Simulation summary

| formula | symmetry | system | experiment | functional | result |
|---|---|---|---|---|---|
| Sr2NiH4 | #139 | - | - | HSE | length of lattice vector a 3.775 angstrom; lattice constant c 14.20 angstrom; ρ 3.907 g/cm3; mean NN distance 2.035 angstrom; average distance between Sr and its 8 nearest neighbours 2.561 angstrom |
| Mg2Hg3Te4Se | #119 | - | - | HSE | length of lattice vector a 4.564 angstrom; lattice constant c 31.72 angstrom; ρ 6.231 g/cm3; mean NN distance 2.761 angstrom; average distance between Te and its 4 nearest neighbours 2.819 angstrom |
| SrAgCu | #119 | - | - | r²SCAN | length of lattice vector a 4.329 angstrom; lattice constant c 15.80 angstrom |
| HfPtSi | #62 | Sn_Si, substituted fraction x = 1/8 | - | r²SCAN | length of lattice vector a 6.616 angstrom; lattice parameter b 3.930 angstrom; lattice constant c 7.585 angstrom; mean dopant-site bond length (CN = 9) 2.780 angstrom; volumetric strain based on volume per atom 2.716 % |
| CaSi3 | I4/mmm | As substituting for Si (site 2 of 2), 1 in 48 | - | r²SCAN | length of lattice vector a 7.234 angstrom; lattice constant c 11.37 angstrom; mean dopant-site bond length (CN = 5) 2.685 angstrom; volumetric strain based on volume per atom 0.340 % |
| Ga4As3Sb | #25 | - | - | r²SCAN | length of lattice vector a 4.092 angstrom; lattice parameter b 8.193 angstrom; lattice constant c 5.771 angstrom |
| HfTiIr2Co2Zn2 | #115 | Mg_Ti, substituted fraction x = 1/4 | - | r²SCAN | length of lattice vector a 4.271 angstrom; lattice constant c 6.058 angstrom; mean dopant-site bond length (CN = 8) 2.613 angstrom; volumetric strain based on volume per atom 0.188 % |
| ZrMnFeP2 | #119 | Sc_Zr, substituted fraction x = 1/5 | - | r²SCAN | length of lattice vector a 3.780 angstrom; lattice constant c 9.010 angstrom; mean dopant-site bond length (CN = 16) 2.929 angstrom; volumetric strain based on volume per atom 0.055 % |
| Y3Sc2InN6 | #10 | - | - | r²SCAN | length of lattice vector a 4.750 angstrom; lattice parameter b 4.722 angstrom; lattice constant c 7.526 angstrom |
| A15 Cr3Ir | - | - | a = 4.681 Å (298 K, powder X-ray diffractometry) | r²SCAN | length of lattice vector a 4.611 angstrom |
| InGaWO6 | #113 | Hg_Ga, substituted fraction x = 1/4 | - | r²SCAN | length of lattice vector a 4.735 angstrom; lattice constant c 9.372 angstrom; mean dopant-site bond length (CN = 6) 2.223 angstrom; volumetric strain based on volume per atom 3.244 % |
| Fe6CoPd3Ni2 | P4mm | Li substituting for Pd (site 2 of 3), 16.7% Li | - | GGA-PBEsol | length of lattice vector a 2.579 angstrom; lattice constant c 21.49 angstrom; mean dopant-site bond length (CN = 12) 2.623 angstrom; volumetric strain based on volume per atom -1.325 % |